DFT results

PET-OMat-S (machine-learned potential) run on tetragonal KLiN2Sn (space group P-4m2) finished: cell volume per atom = 17.6 Å³ per atom
HSE06@PBE run on hexagonal diamond silicon (space group P6_3/mmc), (10-10)-plane biaxial strain: +1% finished: calculated direct band gap = 1.587 eV [measured: unstrained Si (diamond, Fd-3m): smallest direct gap = 3.4 eV (approximate)]
r2SCAN+rVV10 run on hexagonal AlB5Sb6 (space group P-6m2) (remark: doubtful) finished: density of electronic states g(E) within roughly 0.4 eV on either side of the Fermi level = 0.238 states/eV per atom
GW (G₀W₀@PBE) run on monoclinic ordered Mg0.75Zn0.25O (space group C2/m), (001)-plane biaxial strain: +1.5% finished: calculated E_gap = 4.89 eV
GFN1-xTB (tight binding) run on monoclinic ordered Ta0.5Nb0.5MoS4 (space group Pm), -2.4% [010] uniaxial strain finished: cell volume per atom = 16.3 Å³ per atom
PBE+D3(BJ) run on monoclinic InSe (space group C2/m) finished: Hill shear modulus = 18.23 GPa, Hill Young's modulus E_H = 46.09 GPa, relative energy E_rel (reference: R3m structure) = -1.51 meV per atom, Poisson's ratio (Hill) = 0.264
revPBE run on rhombohedral AlBiO3 (space group R3m), (0001)-plane biaxial strain: +2.4% finished: calculated E_gap = 2.68 eV
PBE+D3(BJ) run on trigonal ordered Ga0.5Al0.5As0.5Sb0.5 (space group P3m1), (0001)-plane biaxial strain: +1% finished: calculated E_gap = 0.21 eV
LDA run on trigonal ordered Ga0.5In0.5Sb (space group P3m1), (0001)-plane biaxial strain: -2% finished: lattice parameter along the a axis = 4.321 angstrom, lattice parameter c = 7.367 angstrom, density = 5.966 g/cc, average nearest-neighbor distance ⟨d_NN⟩ = 2.653 angstrom, shortest Sb–X distance (X in the first shell) = 2.624 angstrom, maximum first-shell Sb–neighbour separation r_max = 2.789 angstrom
PBEsol run on hexagonal MoNbS4 (space group P-6m2), -0.5% [1-100] uniaxial strain finished: density of electronic states g(E) within roughly 0.2 eV on either side of the Fermi level = 0.425 states/eV per atom
PBEsol run on monoclinic ordered GaAs0.6Sb0.4 (space group Cm), (001)-plane biaxial strain: -2.4% finished: lattice parameter along the a axis = 13.37 angstrom, b = 4.040 angstrom, lattice parameter c = 10.13 angstrom, density = 5.614 g/cc, average nearest-neighbor distance ⟨d_NN⟩ = 2.463 angstrom, shortest Sb–X distance (X in the first shell) = 2.580 angstrom
MACE-MPA-0 (machine-learned potential) run on monoclinic AlN4Ti3 (space group C2/m) finished: cell volume per atom = 9.4 Å³ per atom
PBEsol run on hexagonal CaHfNi10 (space group P6/mmm) finished: density of electronic states g(E) within roughly 0.4 eV on either side of the Fermi level = 1.107 states/eV per atom, spin polarization ratio near the Fermi energy = -22.89 %, maximum local spin moment = 0.301 μB
PBEsol run on BaMgBiCl (space group P4/nmm), at 0.5 GPa finished: ΔV/V_0 = -1.856 %
PBE+D3(BJ) run on tetragonal As3GaIn2 (space group I-4m2) finished: cell volume per atom = 26.6 Å³ per atom
GFN1-xTB (tight binding) run on hexagonal CGe2Si (space group P-6m2), P = 2 GPa finished: cell volume per atom = 17.0 Å³ per atom
LDA run on half-Heusler ZrNiSn (space group F-43m), -1% biaxial strain in the (001) plane finished: strain energy = 3.616 meV per atom, direction-averaged in-plane stress σ_ip (positive for tension) = -3.254 GPa
PBEsol run on cubic sodium oxide (space group Pn-3m) finished: cell volume per atom = 21.0 Å³ per atom [measured: Na2O (Fm-3m): volume = 14.25 Å³/atom (diffraction)]
PBEsol run on Fe2PSbSe6, isolated sheet, biaxial strain ε_∥ = +3% finished: magnetic moment per atom = 0.19 μB per atom
SevenNet-l3i5 (machine-learned potential) run on tetragonal Ba2LaLiO12Ti4 (space group I4/mmm) (remark: without LO-TO splitting) finished: ω_max(Γ) = 793 cm^-1
SevenNet-l3i5 (machine-learned potential) run on AgAsSe2 (space group P3m1) finished: E_f = -0.05 eV per atom [measured: AgAsSe2 (phase not stated): formation enthalpy = -54.4 kJ/mol (298 K, EMF)]
PBE run on hexagonal Co3Ge2Nb3Si (space group P-62m) (remark: doubtful) finished: maximum local spin moment = 0.421 μB
PBEsol run on ZrVCoSi2 (space group I-4m2) finished: E_f = -0.62 eV per atom
PBEsol run on Sr2TiNbO6 (space group Fm-3m), +1.5% uniaxial strain along [110] finished: cell volume per atom = 12.5 Å³ per atom